Calculated properties

| formula | space group | system | experiment | method | result |
|---|---|---|---|---|---|
| CuInSn | Cm | - | - | PET-OMat-S (machine-learned potential) | volume 22.2 Å³ per atom |
| Zr4CBi4 | I4/mmm | - | - | SCAN | density of states within about 0.2 eV of the Fermi level 0.814 states/eV per atom |
| TaZrSi2 | R-3m | +1% biaxial strain in the (0001) plane | - | PBEsol | strain normal to the (0001) plane -1.556 % |
| D022 TaPd3 | - | - | volume = 15.01 Å³/atom (diffraction) | optB88-vdW | volume 15.5 Å³ per atom |
| ScBi2FeO6 | R3 | -1% (0001) biaxial strain | - | PBEsol | net moment 0.50 μB per atom |
| CdHgZnS3 | Imm2 | - | - | PET-OMat-S (machine-learned potential) | volume 24.3 Å³ per atom |
| Zr4CN3 | R-3m | -1.2% (0001) biaxial strain | - | PET-OMat-S (machine-learned potential) | energy relative to the unstrained cell 4.793 meV/atom; mean in-plane stress, positive in tension -5.228 GPa |
| ZrSnAs2I2 | P2/m | +1% (100) biaxial strain | - | PBE+D3(BJ) | longest distance from Zr to its first shell of neighbours 2.905 Å; strain normal to the (100) plane -1.306 % |